1. rhombohedral ordered HgS0.25Se0.75 [R-3m, no. 166]: mTASK (remark: doubtful) density of states within about 0.2 eV of the Fermi level 0.423 states/eV per atom
2. Nb3VC2N2 [Pmm2]: PBEsol density of states within about 0.2 eV of the Fermi level 0.465 states/eV per atom, shear modulus (Hill average) 182.2 GPa, Young's modulus (Hill average) 456.6 GPa, Poisson's ratio (Hill average) 0.253, longitudinal speed of sound in a polycrystal 8.477 km/s, transverse speed of sound in a polycrystal 4.874 km/s
3. trigonal C2ScSe2Y3 [P3m1, no. 156]: PBEsol density of states within about 0.2 eV of the Fermi level 0.079 states/eV per atom, shear modulus (Hill average) 72.82 GPa, Young's modulus (Hill average) 178.6 GPa, elastic constant C11 196.1 GPa, elastic constant C12 64.72 GPa, elastic constant C13 59.22 GPa
4. tetragonal AgZn [P4/nmm, no. 129]: HSEsol (remark: doubtful: the k-mesh, or the interpolation on it, may be too coarse) density of states within about 0.2 eV of the Fermi level 0.217 states/eV per atom, mean Fermi velocity 13.03 10⁵ m/s
5. TiNb2B6 [R-3m]: HSE06 density of states within about 0.2 eV of the Fermi level 0.208 states/eV per atom, shear modulus (Hill average) 255.4 GPa, Young's modulus (Hill average) 596.4 GPa, elastic constant C11 673.5 GPa, elastic constant C12 101.5 GPa, elastic constant C13 161.8 GPa
6. rhombohedral SSc4 [R-3m, no. 166], at 1 GPa: r²SCAN density of states within about 0.2 eV of the Fermi level 1.217 states/eV per atom
7. trigonal Al2GeNi2 [P-3m1, no. 164]: LDA density of states within about 0.2 eV of the Fermi level 0.260 states/eV per atom
8. hexagonal IrSiTi [P-62m, no. 189]: LDA density of states within about 0.2 eV of the Fermi level 0.683 states/eV per atom
9. YPd6Si [P4/mmm]: PBEsol density of states within about 0.2 eV of the Fermi level 0.409 states/eV per atom, shear modulus (Hill average) 48.18 GPa, Young's modulus (Hill average) 132.0 GPa, elastic constant C11 196.4 GPa, elastic constant C12 159.7 GPa, elastic constant C13 146.5 GPa
10. orthorhombic SnTa3 [Cmcm, no. 63]: LDA density of states within about 0.2 eV of the Fermi level 0.870 states/eV per atom
11. cubic Ta [Im-3m, no. 229], +2% uniaxial strain along [001]: LAK density of states within about 0.2 eV of the Fermi level 1.274 states/eV per atom, mean Fermi velocity 5.760 10⁵ m/s, Drude plasma energy (mean over directions) 7.998 eV, Drude plasma energy (in the basal plane) 8.111 eV, Drude plasma energy (along c) 7.768 eV, resistivity times mean free path, ρλ (mean over directions) 4.880 10⁻¹⁶ Ω m²; vs expt.: unstrained Ta (Im-3m): plasma energy 7.2 eV (295 K, Drude fit), plasma energy 6.2 eV
12. hexagonal MoN4Ti2V [P-6m2, no. 187]: PBEsol density of states within about 0.2 eV of the Fermi level 0.549 states/eV per atom, shear modulus (Hill average) 219.7 GPa, Young's modulus (Hill average) 537.5 GPa, elastic constant C11 569.5 GPa, elastic constant C12 186.6 GPa, elastic constant C13 164.3 GPa